Simulation summary

According to PBE+U, tetragonal scheelite bismuth vanadate has a formation energy of -2.10 eV per atom. At the r2SCAN+D4 level, B2 TiOs (space group #221) shows a lattice constant a of 3.075 Å. When TiOs (Pm-3m) is measured, a = 3.07 Å (CsCl type). According to PBE0, Tl2SnS3 (space group #12) has a calculated least direct gap of 2.36 eV. In experiments on it, the band gap is 1.44 eV (monoclinic). According to revTPSS, copper (space group #225) has a volume of 11.2 Å³ per atom. Experimentally, it has a volume of 11.81 Å³/atom (diffraction). At the PBE level, tetragonal terbium phosphate shows a bulk modulus of 134 GPa. At the r2SCAN+D3 level, Ni3S4 (space group Fd-3m) (remark: D3 may have made this false) shows a magnetic moment of 0.04 μB per atom. According to revTPSS, blue gold (AuIn2) has a formation energy of -0.18 eV per atom. When AuIn2 (Fm-3m) is measured, the formation enthalpy is -18 kcal/mol (298.15 K). According to LAK, SmPd2Al3 (space group P6/mmm) has a longitudinal speed of sound of 5.42 km/s, a transverse speed of sound of 3.07 km/s and a Debye temperature of 384 K. At the r2SCAN+rVV10 level, copper aluminum ditelluride (space group #122) shows a volume of 27.0 Å³ per atom. At the BEEF-vdW, with its ensemble's spread level, uranium trialuminide (space group #221) shows a formation energy of -0.23 eV per atom. In the lab, UAl3 (Pm-3m) shows a formation enthalpy of -105.5 kJ/mol (cubic, 298 K). According to LDA, L12 FeNi3 has an elastic constant C33 of 349 GPa, an elastic constant C44 of 159 GPa and an elastic constant C66 of 159 GPa. In the lab, FeNi3 (Pm-3m) shows a C44 of 124 GPa (298 K). According to r2SCAN+D3, BaSm2ZnO5 (space group #62) (remark: of the electrons alone, at long wavelengths) has a refractive index of 2.08 and a birefringence of 0.0281.